First-principles data

* O4 Pt3 (space group Pm-3n): r2SCAN+rVV10 calculated energy band gap 0.0 eV
* Pb7PtI16 (space group P-1), no spin: rev-vdW-DF2 calculated energy band gap 0.9 eV
* Cs1 La1 O2 (space group P-3m1): r²SCAN calculated energy band gap 1.7 eV
* S3 Sn2 Tl2 (space group C2/c): r2SCAN+rVV10 calculated energy band gap 0.8 eV
* Be1 Co2 O4 (space group P-3m1): HSE calculated energy band gap 3.5 eV
* Be7 Se2 Te5 (space group P2<sub>1</sub>): HSE calculated energy band gap 3.1 eV
* Ca9 O11 Sr2 (space group C2/m): r²SCAN calculated energy band gap 4.1 eV
* tetragonal BiOI: HSE calculated energy band gap 2.3 eV [observed: band gap = 1.9 eV (tetragonal, powder, UV-vis diffuse reflectance)]
* LiAuO2 (space group C2/m): DD-r2SCANH with spin-orbit coupling calculated energy band gap 3.3 eV
* B2 ScZn: r²SCAN calculated energy band gap 0.0 eV
* Hf1 Hg1 (space group P4/nmm), without spin polarization: r²SCAN calculated energy band gap 0.0 eV
* LiAgF6 (space group P-31c): r2SCAN+rVV10 calculated energy band gap 2.0 eV
* Hf1 O3 Sr1 (space group Pnma): DD-r2SCANH with spin-orbit coupling calculated energy band gap 6.9 eV [observed: Hf1 O3 Sr1 (Pnma): band gap = 6.1 eV (film, spectroscopic ellipsometry)]
* Ag1 In1 Mg2 Te4 (space group P2<sub>1</sub>/m): HSE calculated energy band gap 1.0 eV
* Cl1 I1 Mn1 (space group P3m1): r2SCAN+rVV10 calculated energy band gap 2.5 eV
* ScNbO4 (space group P-421m): r²SCAN calculated energy band gap 3.0 eV [observed: ScNbO4 (monoclinic wolframite-type, P2/c): band gap = 4.8 eV (powder, UV-vis diffuse reflectance)]
* PbAs2O6 (space group P63/mcm): G0W0 with spin-orbit coupling calculated energy band gap 4.6 eV
* N2 Se1 Ta2 (space group P-3m1): r2SCAN+rVV10 calculated energy band gap 0.0 eV
* Ca1 I2 (space group P-3m1): DD-RSH-CAM with spin-orbit coupling calculated energy band gap 5.5 eV [observed: band gap = 6.0 eV]
* Ga1 Li1 S2 (space group Pna2<sub>1</sub>): r2SCAN+rVV10 calculated energy band gap 3.7 eV [observed: band gap = 4.15 eV]
* Dy2 Ge5 Ru3 (space group P4/mnc): r²SCAN (remark: 4f levels left out) calculated energy band gap 0.0 eV
* orthorhombic CsPbBr<sub>3</sub> (space group Pnma): r2SCAN+rVV10 calculated energy band gap 2.3 eV
* Bi1 O2 Tl1 (space group I-4): HSE calculated energy band gap 2.9 eV
* Cd3 Mg1 Te4 (space group P-43m): HSE calculated energy band gap 2.0 eV